Compound; Symmetry; Functional; Cell volume per atom [Å³/atom]; expt.
Ce4B2C3N; #38; r2SCAN+rVV10; 14.7; -
LaH2; #164; r2SCAN+rVV10; 15.8; LaH2 (Fm-3m): volume = 15.17 Å³/atom (diffraction)
Ca3PCl3 perovskite; -; r2SCAN+rVV10; 25.8; volume = 26.22 Å³/atom (diffraction)
SnICl; Pnma; r2SCAN+rVV10; 31.6; -
GaSrC3; #191; DFT-r2SCAN; 15.2; -
Tc2TaCuS4; #2; DFT-r2SCAN; 17.1; -
Zr3PbSi4O16; #122; r2SCAN+rVV10; 11.0; -
CuDyS2; #62; DFT-r2SCAN; 20.6; volume = 20.95 Å³/atom (diffraction)
AlYCaBaPo5; #36; DFT-r2SCAN; 36.5; -
PaC; Pmm2; r2SCAN+rVV10; 18.2; -
V2PbO6; #12; r2SCAN+rVV10; 13.7; -
MgCaF4; #15; DFT-r2SCAN; 12.2; -
Ba2Ca2GeSbF; I4mm; DFT-r2SCAN; 30.0; -
NbSnS2; #156; DFT-r2SCAN; 21.2; NbSnS2 (P63/mmc): volume = 20.78 Å³/atom (diffraction)
CdCaLi4O4; #164; DFT-r2SCAN; 10.2; -
Na3Si5B3O16; #173; DFT-r2SCAN; 10.9; -
Al2SrS4; #97; DFT-r2SCAN; 23.6; -
GaBaGeH; #156; DFT-r2SCAN; 21.3; -
ZrCl; #166; optB86b-vdW; 22.4; volume = 22.37 Å³/atom (diffraction)
La5P4Se; #71; r2SCAN+rVV10; 27.7; -
SnCoU; #189; DFT-r2SCAN; 19.6; -
Mg2LiSi; #225; DFT-PBE; 18.1; -
Bi2LaLi3; #164; HSE06+D3; 22.3; volume = 24.06 Å³/atom (200 K, diffraction)
Hg4OF6; #186; DFT-r2SCAN; 14.3; volume = 14.19 Å³/atom (diffraction)
ZrGe2; #63; DFT-r2SCAN; 18.2; volume = 17.78 Å³/atom (diffraction)
Al4La; #139; DFT-r2SCAN; 21.2; -
Na4MgHgF8; P2/m; r2SCAN+rVV10; 12.6; -
In5Lu4Ba; #123; DFT-PBE; 27.6; -
Bi3CsF10; #225; DFT-r2SCAN; 15.8; -
SnZrSb; #62; DFT-PBEsol; 23.3; -
CsAg(NO3)2; C2/m; DFT-r2SCAN; 15.7; -
Li2ZnIn2O5; Cm; DFT-r2SCAN; 10.6; -